{"formula": "β′-MoO3", "sg": "P21/c", "case": "Cd substituting for Mo (4-fold site), 1 in 8", "expt.": "undoped MoO3 (Pnma): band gap 2.9 eV (direct)", "xc": "DD-r2SCANH", "remark": "doubtful", "calculated widest gap near the Fermi level [eV]": 1.298}
{"formula": "trigonal S", "sg": "P3221", "case": "substitutional Cd impurity (site 1 of 2), x_Cd = 11.1%", "expt.": "undoped S (Fddd): band gap 2.5 eV", "xc": "rVV10", "calculated widest gap near the Fermi level [eV]": 0.727, "calculated gap between filled and empty levels [eV]": 0.727}
{"formula": "trigonal GaAl2BP4", "sg": "P3m1", "case": "Si dopant on a B site, substituted fraction x = 1/4", "xc": "AK13", "calculated widest gap near the Fermi level [eV]": 0.780, "calculated gap between filled and empty levels [eV]": 0.000}
{"formula": "tetragonal Cs2MnF5", "sg": "P4/mmm", "xc": "HSE03", "remark": "not the ground state; doubtful", "calculated widest gap near the Fermi level [eV]": 3.017}
{"formula": "tetragonal KMgCl3", "sg": "P4/mbm", "xc": "RS-DDH", "calculated widest gap near the Fermi level [eV]": 7.734, "calculated gap between filled and empty levels [eV]": 7.734}
{"formula": "monoclinic FeSb4", "sg": "C2", "case": "Ru dopant on a Fe site, substituted fraction x = 1/6", "xc": "B3LYP+SOC", "remark": "doubtful: the step to a band edge, which was taken from another method's bands, may not hold here", "calculated widest gap near the Fermi level [eV]": 1.173, "calculated gap between filled and empty levels [eV]": 1.173}
{"formula": "trigonal TiP2O6F2", "sg": "P-3", "xc": "r2SCANh", "calculated widest gap near the Fermi level [eV]": 4.582, "calculated gap between filled and empty levels [eV]": 4.582}
{"formula": "melilite-type Ba2FeGe2O7", "case": "neutral vacant Fe site, supercell of 48 atoms", "xc": "HISS", "remark": "doubtful", "calculated widest gap near the Fermi level [eV]": 2.034}
{"formula": "beta-YbBO3", "xc": "HSE06", "remark": "4f levels left out", "calculated widest gap near the Fermi level [eV]": 7.238, "calculated gap between filled and empty levels [eV]": 7.238}
{"formula": "cinnabar-type HgSe", "sg": "P3221", "case": "Mg substituting for Hg, 1 in 12", "expt.": "undoped HgSe (F-43m): band gap 0.0 eV (zero-gap material)", "xc": "HSE06", "calculated widest gap near the Fermi level [eV]": 1.414, "calculated gap between filled and empty levels [eV]": 1.414}
{"formula": "trigonal CdGeTeO6", "sg": "P312", "xc": "HSE03", "calculated widest gap near the Fermi level [eV]": 3.525, "calculated gap between filled and empty levels [eV]": 3.525}
{"formula": "glaserite-type Rb3NaRu2O8", "case": "Cl dopant on an O site (2-fold site), substituted fraction x = 1/24", "xc": "HSE06", "remark": "doubtful", "calculated widest gap near the Fermi level [eV]": 2.352, "calculated gap between filled and empty levels [eV]": 2.352}
{"formula": "monoclinic WMoS2Te2", "sg": "Pm", "xc": "HSE06", "calculated widest gap near the Fermi level [eV]": 1.020, "calculated gap between filled and empty levels [eV]": 1.020}
{"formula": "monoclinic Ga2Al2P3As", "sg": "C2", "case": "neutral vacant Al site, supercell of 32 atoms", "xc": "HSE06", "calculated widest gap near the Fermi level [eV]": 1.540, "calculated gap between filled and empty levels [eV]": 0.000}
{"formula": "Pb6Cd2SeTe7", "sg": "Pm", "case": "neutral Pb-on-Cd antisite (next to 6 Te), 32-atom cell", "xc": "PBEsol", "calculated widest gap near the Fermi level [eV]": 0.508, "calculated gap between filled and empty levels [eV]": 0.508}
{"formula": "orthorhombic LaCuO3", "sg": "Ama2", "case": "Ca dopant on a La site, substituted fraction x = 1/8", "xc": "HSE06", "remark": "doubtful", "calculated widest gap near the Fermi level [eV]": 1.863}
{"formula": "orthorhombic ordered HgS0.125Te0.875", "sg": "Fmm2", "case": "neutral interstitial O, supercell of 32 atoms", "xc": "r2SCAN0", "calculated widest gap near the Fermi level [eV]": 0.997, "calculated gap between filled and empty levels [eV]": 0.997}
{"formula": "triclinic Ag2HPS4", "sg": "P1", "case": "Ge dopant on a P site, substituted fraction x = 1/4", "xc": "AM05", "calculated widest gap near the Fermi level [eV]": 1.770, "calculated gap between filled and empty levels [eV]": 0.000}
{"formula": "Ca2PbBr6", "case": "neutral vacant Ca site in a sheet, supercell of 27 atoms", "xc": "r²SCAN", "calculated widest gap near the Fermi level [eV]": 3.337, "calculated gap between filled and empty levels [eV]": 0.486}
{"formula": "cubic WO3", "expt.": "WO3 (monoclinic, P21/c): band gap 2.8 eV", "xc": "PBEsol", "calculated widest gap near the Fermi level [eV]": 0.530, "calculated gap between filled and empty levels [eV]": 0.530}
{"formula": "trigonal Ge2As2Te5", "sg": "P-3m1", "case": "W dopant on an As site, substituted fraction x = 1/8", "xc": "HLE17", "calculated widest gap near the Fermi level [eV]": 0.266, "calculated gap between filled and empty levels [eV]": 0.266}
{"formula": "tetragonal CdZn2SSe2", "sg": "I-4m2", "case": "Bi dopant on a Se site, substituted fraction x = 1/10", "xc": "r2SCAN+rVV10", "calculated widest gap near the Fermi level [eV]": 0.420, "calculated gap between filled and empty levels [eV]": 0.420}
{"formula": "orthorhombic Pb3O4", "sg": "Pbam", "case": "Mn dopant on a Pb site (site 2 of 2), substituted fraction x = 1/12", "expt.": "undoped Pb3O4 (P42/mbc): band gap 2.1 eV (powder, optical)", "xc": "HSE06", "remark": "doubtful: the moment doesn't fit the electron count, so bands are partly filled on this k-mesh", "calculated widest gap near the Fermi level [eV]": 1.361, "calculated gap between filled and empty levels [eV]": 0.000, "net spin moment of the cell [μB]": 4, "largest spin moment on one atom [μB]": 3.689}
{"formula": "monoclinic AgNCO", "sg": "P21/m", "case": "Ge dopant on a C site, substituted fraction x = 1/8", "xc": "HSE06+D3", "remark": "doubtful: the cell isn't fully relaxed", "calculated widest gap near the Fermi level [eV]": 3.432, "calculated gap between filled and empty levels [eV]": 3.432}